1. half-Heusler YNiBi [F-43m]: PET-OMAD-S (machine-learned potential) longitudinal speed of sound in a polycrystal 4.180 km/s, transverse speed of sound in a polycrystal 2.425 km/s, elastic Debye temperature 286.9 K
2. cubic AlB3N4 [P-43m], +1.12% shear strain between [110] and [001]: GGA-PBEsol longitudinal speed of sound in a polycrystal 13.64 km/s, transverse speed of sound in a polycrystal 8.417 km/s, elastic Debye temperature 1448 K
3. zincblende gallium(III) antimonide [F-43m]: GGA-PBEsol longitudinal speed of sound in a polycrystal 4.069 km/s, transverse speed of sound in a polycrystal 2.342 km/s, elastic Debye temperature 253.3 K [measured: longitudinal speed of sound 4.3 km/s, transverse speed of sound 2.52 km/s, Debye temperature 265.5 K (sphalerite, from elastic constants, from elastic moduli, at 0 K)]
4. cubic InNi2Sc [Fm-3m]: PET-OMAD-S (machine-learned potential) longitudinal speed of sound in a polycrystal 5.011 km/s, transverse speed of sound in a polycrystal 2.550 km/s, elastic Debye temperature 346.6 K
5. Y3Cu2Au [P-3m1]: GGA-PBEsol longitudinal speed of sound in a polycrystal 4.125 km/s, transverse speed of sound in a polycrystal 2.169 km/s, elastic Debye temperature 262.0 K
6. rhombohedral Hf2LuB6 [R-3m]: GGA-PBEsol longitudinal speed of sound in a polycrystal 7.142 km/s, transverse speed of sound in a polycrystal 4.674 km/s, elastic Debye temperature 706.3 K
7. tetragonal SnGeO4 [I-4m2], -1.5% biaxial strain in the (100) plane: GGA-PBEsol longitudinal speed of sound in a polycrystal 6.616 km/s, transverse speed of sound in a polycrystal 3.245 km/s, elastic Debye temperature 474.9 K
8. fcc calcium metal [Fm-3m]: GGA-PBEsol longitudinal speed of sound in a polycrystal 4.215 km/s, transverse speed of sound in a polycrystal 2.253 km/s, elastic Debye temperature 218.0 K [measured: longitudinal speed of sound 4.39 km/s, transverse speed of sound 2.49 km/s, Debye temperature 230 K (fcc)]